First-principles data

Task: estimate the r²SCAN result for Ba2Au3Ga5 (Ibam).
Answer: electrical resistivity due to phonon scattering at 300 K in the direction of highest conductivity, calculated with r²SCAN 48.15 micro-ohm cm

Task: estimate the HSE06 with spin-orbit coupling where it matters, at 300 K result for MgGaAsS (R3m).
Answer: electron density-of-states effective mass (HSE06) 0.12 m_0

Task: estimate the r²SCAN result for the AuO (1 0 1) surface (P4₂/mmc).
Answer: surface energy σ 0.15 J/m^2

Task: estimate the r²SCAN result for Nb₅PS₄ (P6̄m2).
Answer: density 6.59 g/cc, energy relative to competing phases 97 meV/atom, cohesive energy (E_coh) 5.81 eV per atom and N(EF) 0.56 per eV per atom

Task: estimate the r2SCAN, of the electrons alone, at long wavelengths result for LiMgScWN₄ (Pc).
Answer: birefringence 0.328 and refraction index 2.402

Q: What does Boltzmann equation in PET-OMat, on a structure that the potential relaxed and DFT didn't give for MnRh₂O₄ (Fd3̄m) (temperature: 300)?
A: The relative coherence contribution to the lattice thermal conductivity at 300 K (BTE, machine-learned potential) is 1.11 %, the relative weight of the four-phonon channel in the scattering of phonons that carry heat, from MLIP-based Boltzmann transport at 300 K is 6.5 %, the thermal-conductivity-weighted median phonon mean free path at 300 K from the BTE with a machine-learning interatomic potential is 90.7 nm, the 300 K lattice thermal conductivity (LTC) along a from the Peierls–Boltzmann equation using a machine-learned potential is 32.35 W/m-K, the MLIP-BTE κl ∥ b at 300 K is 32.35 W/m-K and the lattice thermal conductivity along the c axis at 300 K (BTE, MLIP) is 32.35 W/m-K.

Q: What does HSE06 give for stannite Cu2CdSnS4 (I-42m)?
A: The HSE06 minimum same-k energy spacing from the lowest conduction band to the next near the conduction band minimum (up to 5 eV) is 1.85 eV and the limited electron density-of-states effective mass (HSE06) is 0.16 m_0.

Task: estimate the r2SCANh result for alpha-SnS (NM calculation).
Answer: average volume per atom 25.7 A^3/atom
In experiments on SnS (Pnma), the volume is 24.31 Å³/atom (diffraction).

Task: estimate the r²SCAN result for ZrSiP (P4/nmm).
Answer: average volume per atom 17.2 A^3/atom

Task: estimate the phonons alone in r2SCAN, at 300 K result for LuHf₃Be₄Ge₄ (P6̄m2).
Answer: electron MFP at 300 K from r²SCAN 13.6 nm

Q: What does r2SCAN+rVV10 give for MgZn5As4 (I41cd)?
A: The compression modulus is 61 GPa.

Q: What does r²SCAN give for LiAl₄O₅(OH)₃ (Cm)?
A: The piezoelectric d coefficient for hydrostatic loading is 6.7 pC/N, the highest piezoelectric charge constant in shear is 4.3 pC/N and the k²_max (thickness-shear mode) is 3.9 %.

Task: estimate the r²SCAN result for rock-salt ThN (Fm-3m).
Answer: compression modulus 187 GPa
As measured, it has a bulk modulus of 175 GPa (high-pressure X-ray diffraction).

Task: estimate the Boltzmann equation in r2SCAN result for ZnSnO₂ (C2/m).
Answer: fraction of the phonon thermal conductivity carried by interband tunneling at 300 K (r2SCAN BTE) 16.35 %, ratio of κL in the most conductive direction to that in the least conductive at 300 K (Boltzmann transport, r²SCAN) 4.15, lattice thermal conductivity along the least conductive direction at 300 K (BTE, r2SCAN) 0.80 W/m-K, r2SCAN Boltzmann-equation mean phonon linewidth relative to frequency at 300 K 4.50 % and directionally averaged lattice thermal conductivity κL at 300 K from the r2SCAN phonon BTE 2.03 W/m-K

Task: estimate the Boltzmann equation in r2SCAN result for Cu2CdSnSe2S2 (C2).
Answer: fraction of the phonon thermal conductivity carried by interband tunneling at 300 K (r2SCAN BTE) 2.18 %, ratio of κL in the most conductive direction to that in the least conductive at 300 K (Boltzmann transport, r²SCAN) 1.16, lattice thermal conductivity along the least conductive direction at 300 K (BTE, r2SCAN) 3.92 W/m-K, r2SCAN average phonon linewidth-to-frequency ratio at 300 K 3.6 % and directionally averaged lattice thermal conductivity κL at 300 K from the r2SCAN phonon BTE 4.22 W/m-K

Task: estimate the AMSET without the carriers' screening of phonons (r2SCAN's bands fitted to HSE06's, with spin-orbit coupling) result for BiSbSe₄ (Cm) (temperature: 600, bands: hse06, carriers: electrons, doping: 19).
Answer: Seebeck coefficient calculated with AMSET at 600 K and an electron concentration of 10¹⁹ cm⁻³ -394 uV/K, maximum n-type power factor at 600 K (AMSET) 12.5 μW/(cm K²), AMSET power factor at 600 K and optimal electron doping along the most favourable axis 21.0 μW/(cm K²), n-type power factor anisotropy at 600 K (AMSET, best-axis peak over worst-axis value at the same doping) 4.0 and peak dimensionless figure of merit for electron carriers at 600 K with an assumed phonon thermal conductivity κph 0.56

Q: What does r²SCAN give for SrCaCo₂N₂ (P4̄m2) (temperature: 300) (remark: without scattering by spins)?
A: The κL along the highest-κ direction at 300 K (r2SCAN, BTE) is 24.16 W/m-K, the isotopically pure average lattice thermal conductivity at 300 K (r2SCAN, BTE) is 18.17 W/m-K, the κ_lat along the a axis at 300 K from the phonon Boltzmann equation in r2SCAN is 24.16 W/m-K, the r2SCAN lattice thermal conductivity κL in the b direction at 300 K from the phonon Boltzmann equation is 24.16 W/m-K and the c-axis lattice thermal conductivity at 300 K from the Boltzmann transport equation with r2SCAN is 5.77 W/m-K.

Q: What does r²SCAN give for Zr₂CN (P4/mmm)?
A: The average volume per atom is 12.6 A^3/atom.

Task: estimate the r2SCANh result for ZnMo₃Te₂Se₂ (P1̄).
Answer: E_form -0.48 eV per atom

Task: estimate the HSE06 result for Zr(CN₂)₂ (Pbcn).
Answer: calculated direct band gap 3.80 eV

Task: estimate the r²SCAN result for CaPd3O6 (Cmmm).
Answer: average volume per atom 11.6 A^3/atom

Task: estimate the r²SCAN result for Zn2AsI (Pna21).
Answer: E_form -0.41 eV per atom

Task: estimate the r2SCAN+rVV10 result for SnGeS₂ (P2₁).
Answer: calculated direct band gap 1.84 eV

Q: What does r²SCAN give for HgCdZn (I4mm)?
A: The calculated E_gap is 0.00 eV.